Calculated properties

formula  symmetry  theory  result  lab value
VMn<sub>2</sub>B<sub>4</sub>  Immm  r²SCAN  atomic volume 8.2 Å^3/atom  -
NH<sub>3</sub>OF<sub>4</sub>  R3  the Bethe-Salpeter equation for an X-ray absorption spectrum (on r2SCAN's bands)  σ<sub>abs</sub> at the first N K-edge XAS peak (BSE) 17.715 Mb  -
perovskite NaWO<sub>3</sub>  -  r2SCAN+rVV10  atomic volume 11.6 Å^3/atom  volume = 11.41 Å³/atom (diffraction)
CeZr<sub>2</sub>O<sub>6</sub>  Pca2<sub>1</sub>  r²SCAN  calculated band gap 2.12 eV  -
BaOsO3  Pm-3m  r²SCAN  magnitude of the spin polarisation of the Fermi-level density of states 28 %  -
ScRu<sub>2</sub>  Fd-3m  r²SCAN  calculated band gap 0.00 eV  ScRu2 (C14, P63/mmc): band gap = 0 eV (a metal, no gap)
Sr<sub>3</sub>Al<sub>2</sub>Ge<sub>2</sub>  Immm  r²SCAN  heat of formation -0.60 eV per atom  -
thallium indium sulfide  P6<sub>3</sub>/mmc  HSE06  calculated band gap 1.22 eV  TlInS2 (C2/c): band gap = 2.2 eV (indirect)